Formula & Symmetry & System & Theory & Remark & Result & experimental value \\
\hline
tetragonal Ba2HgMnS4 & P4/mmm, no. 123 & [100], [001] shear strain component = +1.5% & PBE & - & avg. NN distance r_NN 2.581 Å; minimum first-shell distance around Hg 2.402 Å; distance from Hg to its farthest first-shell neighbor 2.402 Å & - \\
tetragonal C2N3Ti5 & I4/mmm, no. 139 & under biaxial strain of -1% in the (110) plane & PBE & - & near-Fermi-level density of states (DOS, window half-width ≈ 0.2 eV) 0.328 states/eV per atom; strain energy E_s 3.845 meV per atom; average in-plane stress (tensile positive) -6.619 GPa & - \\
fct CoPt & - & - & PBEsol & - & mean atomic volume 13.0 Å^3/atom & volume = 13.34 Å³/atom (diffraction) \\
rutile TiO2 & P42/mnm & +0.75% shear strain between [100] and [001] & LDA & doubtful & effective mass of electrons 0.77 m0 & unstrained TiO2 (anatase, I41/amd): electron mass = 1 m_e (smallest effective mass, slightly oxygen-deficient) \\
Sr2HfPbO6 & C2/m & - & PBE & doubtful & harmonic mean of the directional hole effective masses 2.237 m0 & - \\
tetragonal silicon disulfide & I-42d, no. 122 & - & PBEsol+D3 & - & relative energy vs. the Ibam polymorph -39.14 meV per atom & - \\
rhombohedral AlCo7Mo3Nb2 & R3m, no. 160 & - & MACE-MPA-0 (machine-learned potential) & - & ΔH_f -0.10 eV atom⁻¹ & - \\
c-boron nitride & - & under an applied pressure of 3 GPa & optB88-vdW & - & mean atomic volume 6.0 Å^3/atom & BN (F-43m) at ambient pressure: volume = 5.91 Å³/atom (diffraction) \\